{"compound": "SrGa4O7", "space_group": "C2/c", "system": "As substituting for O (site 4 of 4), 1 in 14", "method": "DFT (r2SCAN)", "a-axis lattice constant [angstrom]": 13.87, "cell parameter along the b axis [angstrom]": 9.365, "lattice constant c [angstrom]": 5.728, "mean dopant-site bond length (CN = 3) [angstrom]": 2.502, "relative variation of the volume per atom [%]": 4.120}
{"compound": "CaScSe2", "space_group": "R-3m, No. 166", "method": "DFT (r2SCAN)", "a-axis lattice constant [angstrom]": 3.982, "lattice constant c [angstrom]": 19.92, "crystal density [g/cm^3]": 4.425, "mean nearest-neighbour (NN) spacing [angstrom]": 2.803, "shortest interatomic distance d_min [angstrom]": 2.769}
{"compound": "Nb2TiSiC4", "space_group": "P3m1, No. 156", "method": "DFT (r2SCAN)", "a-axis lattice constant [angstrom]": 3.334, "lattice constant c [angstrom]": 10.74}
{"compound": "magnesium sulfide", "space_group": "Pmmn, No. 59", "system": "calcium-on-magnesium substitution (Ca(Mg)) (site 2 of 2), 1-in-24 replacement", "method": "hybrid DFT (HSE06)", "a-axis lattice constant [angstrom]": 4.059, "cell parameter along the b axis [angstrom]": 12.47, "lattice constant c [angstrom]": 5.880, "mean dopant-site bond length (CN = 4) [angstrom]": 2.678, "relative variation of the volume per atom [%]": 1.205}
{"compound": "calcite-type iron borate", "method": "DFT (PBEsol)", "a-axis lattice constant [angstrom]": 4.609, "lattice constant c [angstrom]": 14.35, "experiment": "a = 4.626, c = 14.493 Å (diffraction)"}
{"compound": "Hf4FeGa", "space_group": "P4/mcc, No. 124", "method": "DFT (r2SCAN)", "a-axis lattice constant [angstrom]": 6.418, "lattice constant c [angstrom]": 5.567}
{"compound": "MgRh4Zn2In", "space_group": "P4/mmm, No. 123", "system": "aluminum-on-magnesium substitution (Al(Mg)), 1-in-4 replacement", "method": "DFT (r2SCAN)", "a-axis lattice constant [angstrom]": 4.327, "lattice constant c [angstrom]": 6.126, "mean dopant-site bond length (CN = 8) [angstrom]": 2.569, "relative variation of the volume per atom [%]": -0.603}
{"compound": "La3Pd5Si", "space_group": "C2/m, No. 12", "method": "DFT (r2SCAN)", "a-axis lattice constant [angstrom]": 10.72, "cell parameter along the b axis [angstrom]": 13.19, "lattice constant c [angstrom]": 7.486}